Within DFT (PBEsol), AlNaSi2O6 [C2/c] (with the lattice vectors of NaScSi2O6) is found to have a mean distance to the nearest neighbour of 1.768 Å and a mean distance from the Al site to its 6 nearest neighbours of 2.017 Å.
Al2InScN4 [P-42m] was studied in DFT (PBEsol), where its electron effective mass equals 0.27 m_e.
WHfLi2O6 [R3] ([0001] axis strained uniaxially by +3.6%) was studied in GLLB-SC, where its hole mass (harmonic mean over directions) equals 2.275 m_e.
VWO4 [Cmmm] was studied in DFT (r2SCAN), where its magnetic moment equals 0.37 μB/atom.
ScYN2 [Cm] was studied in PET-OMat-S (machine-learned potential), where its bulk modulus equals 169 GPa.
VInPb2O6 [Pmm2] was studied in rev-vdW-DF2, where its hole mass (harmonic mean over directions) equals 0.667 m_e.
Within rVV10, CdPbS2 [P-6m2] (with the lattice vectors of PbZnS2) is found to have a mean distance to the nearest neighbour of 2.579 Å and a mean distance from the Cd site to its 3 nearest neighbours of 2.448 Å.
Within DFT (PBE), an ultrathin sheet of BiSbTe3 (in-plane ε_xx = ε_yy = +0.5%) is found to have an electron affinity of 4.38 eV.
ordered GaP0.25As0.75 [Amm2] (+3% equibiaxial strain in (001), other strain components zero) was studied in GFN1-xTB (tight binding), where its energy relative to the unstrained cell equals 16.41 meV/atom and its mean in-plane stress, positive in tension equals 3.469 GPa.
Within GFN1-xTB (tight binding), SnSi6C7 [R3m] (biaxially strained by +2% in the (0001) plane) is found to have an electron effective mass of 0.69 m_e.
ordered Hf0.25Ti0.75O2 [C2/m] (biaxially strained by +3% in the (100) plane) was studied in DFT (PBEsol), where its energy relative to the unstrained cell equals 19.31 meV/atom and its mean in-plane stress, positive in tension equals 9.774 GPa.
Within PBE+D3(BJ), WS2 [P63/mmc] (+3.6% equibiaxial strain in (0001), other strain components zero) is found to have a lowest optical phonon at the zone centre (negative if imaginary) of 23.86 cm⁻¹ and a mean electronic relative permittivity of 11.95. In experiments on unstrained WS2 (3R, R3m), the electronic permittivity is 6.8 (along c, from reflectance at 0.83 um, at liquid-nitrogen temperature).
Within PBE+D3(BJ), VMoS3Se [P3m1] is found to have a volume of 17.4 Å³/atom.
Ni4Pt2FeMn [Pmm2] was studied in TPSS, where its magnetic moment equals 1.26 μB/atom.
Within GW (G₀W₀@PBE), BiSb3Se3Te3 [R3m] is found to have a calculated band gap of 0.30 eV.
AgLaSb2 [P4/nmm] (biaxially strained by -1.2% in the (100) plane) was studied in DFT (PBEsol), where its calculated band gap equals 0.00 eV. Experiment gives unstrained AgLaSb2 (P4/nmm) a band gap of 0 eV (a metal, no gap).
Within SevenNet-l3i5 (machine-learned potential), Pb6SiO8 [P63mc] is found to have a formation energy of -1.47 eV/atom.
Within DFT (PBEsol), VNb3Ta2N6 [P3m1] is found to have a formation energy of -1.35 eV/atom.
Within DFT (PBEsol), CaCu5-type Cu5Sr [P6/mmm] (biaxially strained by -3% in the (0001) plane) is found to have a lattice constant a of 5.026 Å, a lattice constant c of 4.073 Å, a density of 7.554 g/cm³, a mean distance to the nearest neighbour of 2.567 Å, a shortest distance from Sr to its first shell of neighbours of 2.902 Å and a longest distance from Sr to its first shell of neighbours of 3.235 Å. As measured, unstrained Cu5Sr (P6/mmm) has a = 5.261, c = 4.058 Å (diffraction).
Within MACE-MPA-0 (machine-learned potential), GaInCu2S4 [I-4] is found to have a volume of 20.5 Å³/atom.
Within DFT (PBEsol), VTiO4 [P-421m] (+3% equibiaxial strain in (100), other strain components zero) is found to have a density of states within about 0.4 eV of the Fermi level of 0.400 states/eV per atom, a spin polarisation near the Fermi level of 89.14 %, a largest spin moment on one atom of 0.962 μB and a mean in-plane stress, positive in tension of 13.12 GPa.
Within DFT (r2SCAN), W2NbTaSe8 [Pm] is found to have a formation energy of -0.47 eV/atom.
Within vdW-DF-cx, Al4GaP7N12 [P3m1] (remark: doubtful: it includes the strain energy of another functional's geometry) is found to have a formation energy of -0.25 eV/atom.
Within LAK, Cr3MoO8 [P2/m] ([001] axis strained uniaxially by -1.6%) is found to have a calculated band gap of 0.00 eV.
Within DFT (PBE), Cs2PbSnCl6 [P4/mmm] is found to have an electron effective mass of 0.25 m_e.
Within DFT (PBE), MnLi2F6 [P-31c] ([0001] axis strained uniaxially by +1.5%) is found to have a volume of 11.0 Å³/atom. In the lab, unstrained MnLi2F6 (P-3m1) shows a volume of 10.44 Å³/atom (diffraction).
ZrSi4CGe4 [R3m] was studied in MS2, where its density of states within about 0.2 eV of the Fermi level equals 0.431 states/eV per atom.
Within DFT (PBE), TaTiSiGe [Pmmm] ([100] axis strained uniaxially by -1%) is found to have a density of states within about 0.2 eV of the Fermi level of 0.473 states/eV per atom, an energy relative to the unstrained cell of 0.787 meV/atom and a uniaxial stress, positive in tension of -1.423 GPa.
Sn2Cu3Ni3 [R3m] was studied in MACE-MPA-0 (machine-learned potential), where its formation energy equals -0.04 eV/atom.
Within DFT (PBE), ordered Sn0.5Si0.5C [P63mc] (shear strain of +3% between the [1-100] and [0001] directions) (remark: doubtful) is found to have an electron effective mass of 0.32 m_e.
CoPdB [Fmmm] was studied in DFT (PBEsol), where its volume equals 10.1 Å³/atom.
Within DFT (PBE), Pb2MgMoO6 [I4/m] is found to have a lattice constant a of 5.646 Å, a lattice constant c of 8.113 Å, a density of 8.099 g/cm³, a mean distance to the nearest neighbour of 2.094 Å, a shortest distance from Mo to its first shell of neighbours of 1.938 Å and a longest distance from Mo to its first shell of neighbours of 1.944 Å.